Simulation summary

compound, space group, case, functional, remark, result, experiment
trigonal WTaSe3Te, P3m1, uniaxially strained by -0.8% along [11-20], DFT (LDA), -, DOS near EF (about ±0.2 eV) 0.652 states/eV per atom; strain energy per atom 0.701 meV atom⁻¹; uniaxial tensile stress (negative in compression) -0.956 GPa, -
monoclinic Pb2Ge2Se3Te3, Cm, "biaxial ε∥ = -1.5%, (001) plane", DFT (LDA), -, DOS near EF (about ±0.2 eV) 0.515 states/eV per atom; strain energy per atom 1.648 meV atom⁻¹; avg. in-plane stress (+ = tension) -0.654 GPa, -
tetragonal Pb2BiVO6, P4/mmm, -, rSCAN, not the ground state, DOS near EF (about ±0.2 eV) 0.065 states/eV per atom; spin polarization near EF 28.04 %; highest spin moment of any atom 0.998 μ_B, -
trigonal NbWS3Se, P3m1, uniaxially strained by -2% along [11-20], PBE+D3(BJ), -, DOS near EF (about ±0.2 eV) 0.447 states/eV per atom; strain energy per atom 4.559 meV atom⁻¹; uniaxial tensile stress (negative in compression) -4.061 GPa, -
TiVN2, Pmm2, +2% biaxial strain in the (010) plane, DFT (LDA), -, DOS near EF (about ±0.2 eV) 0.781 states/eV per atom; average vF 2.130 10⁵ m/s; strain energy per atom 16.01 meV atom⁻¹; avg. in-plane stress (+ = tension) 14.52 GPa, -
ZrTiSi2, P21/m, -, PW91, -, DOS near EF (about ±0.2 eV) 0.292 states/eV per atom, -
FeCoB, Ima2, +0.75% biaxial strain in the (001) plane, DFT (LDA), -, DOS near EF (about ±0.2 eV) 0.841 states/eV per atom; spin polarization near EF -30.63 %; highest spin moment of any atom 1.797 μ_B, -
rock salt VN, -, -, DFT (PBEsol), -, DOS near EF (about ±0.2 eV) 0.859 states/eV per atom, -
TaReS4, P-6m2, -, DFT (LDA), -, DOS near EF (about ±0.2 eV) 0.734 states/eV per atom, -
GaAlNAs, P3m1, +2.4% uniaxial strain along [11-20], r2SCAN+rVV10, -, DOS near EF (about ±0.2 eV) 0.075 states/eV per atom, -
tetragonal BaMn2As2, I4/mmm, -, DFT (PBE), not the ground state, DOS near EF (about ±0.2 eV) 0.721 states/eV per atom; spin polarization near EF -17.55 %; highest spin moment of any atom 2.060 μ_B, "ordered moment = 3.88 μB (for Mn, at 10 K, by neutron diffraction, on a powder)"
rhombohedral Cd5Sn, R32, "biaxial ε∥ = +1%, (0001) plane", DFT (LDA), -, DOS near EF (about ±0.2 eV) 0.406 states/eV per atom, -
orthorhombic TaMnB2, Amm2, constrained to the VMnB2 lattice, DFT (r2SCAN), -, DOS near EF (about ±0.2 eV) 0.391 states/eV per atom; average vF 3.774 10⁵ m/s; spin polarization near EF 33.47 %; highest spin moment of any atom 1.748 μ_B, -
FePtNi2, P3m1, -, PW91, -, DOS near EF (about ±0.2 eV) 1.184 states/eV per atom; average vF 2.614 10⁵ m/s; spin polarization near EF -67.29 %; highest spin moment of any atom 2.779 μ_B, -
Hf3Co3Ge2Si, P-6, on the lattice of Ti3Co3Ge2Si, DFT (LDA), -, DOS near EF (about ±0.2 eV) 0.602 states/eV per atom, -
trigonal Ni2NCl, P3m1, -, rSCAN, -, DOS near EF (about ±0.2 eV) 0.740 states/eV per atom; average vF 2.655 10⁵ m/s, -